Calculated properties

DFT (PBEsol) gives tetragonal MoMn<sub>2</sub>Al<sub>5</sub> (I4/mmm, tetragonal) (-1.5% uniaxial strain parallel to [100]) a V/N of 13.7 Å3/atom.
When C38H40Cl6N6O2S2 (P-1) at ambient pressure is measured, the volume is 11.05 Å³/atom (173 K, diffraction). rVV10 gives triclinic C<sub>38</sub>H<sub>40</sub>Cl<sub>6</sub>N<sub>6</sub>O<sub>2</sub>S<sub>2</sub> (P-1, triclinic) (under 2 GPa) a V/N of 9.5 Å3/atom.
PET-OMat-S (machine-learned potential) gives rhombohedral Pb<sub>4</sub>GeS<sub>2</sub>Se<sub>3</sub> (R-3m, rhombohedral) a V/N of 27.3 Å3/atom.
SevenNet-l3i5 (machine-learned potential) predicts that tetragonal Cs<sub>2</sub>AuH<sub>5</sub> (I4mm, tetragonal) (biaxial ε<sub>∥</sub> = -3%, (001) plane) has a V/N of 22.3 Å3/atom.
r2SCAN+D3(BJ) gives C21H12OSe2 (P2/c) (remark: doubtful: the cells may differ in a second way, such as a distortion that only some of them made, so their differences needn't come from the stated change) a V/N of 10.6 Å3/atom.
Experimentally, unstrained SrSnO3 (Pnma) has a volume of 13.07 Å³/atom (diffraction). DFT (PBEsol) predicts that tetragonal SrSnO3 (I4/mcm) (-2.4% uniaxial strain along [110]) has a V/N of 13.1 Å3/atom.
OFR2 predicts that hexagonal CsRbPdGe<sub>2</sub> (P-6m2, hexagonal) has a V/N of 43.2 Å3/atom.
optB88-vdW predicts that hexagonal Ti<sub>2</sub>TaC (P6<sub>3</sub>/mmc, hexagonal) has a V/N of 14.3 Å3/atom.
PET-OMat-S (machine-learned potential) gives orthorhombic ordered Sc<sub>0.625</sub>Ga<sub>0.375</sub>N (Cmm2, orthorhombic) a V/N of 10.9 Å3/atom.
HSE06 hybrid DFT gives orthorhombic Y<sub>3</sub>Cu<sub>4</sub>Ge<sub>4</sub> (Immm, orthorhombic) a V/N of 17.7 Å3/atom.
r2SCAN+rVV10 gives trigonal ordered WPbS<sub>2.5</sub>Se<sub>1.5</sub> (P3m1, trigonal) (under 0.5 GPa) a V/N of 22.0 Å3/atom.
DFT (PBEsol) predicts that rhombohedral Ti<sub>2</sub>NbCo<sub>6</sub>Ni<sub>3</sub> (R3m, rhombohedral) (biaxial ε<sub>∥</sub> = -0.5%, (11-20) plane) has a V/N of 11.2 Å3/atom.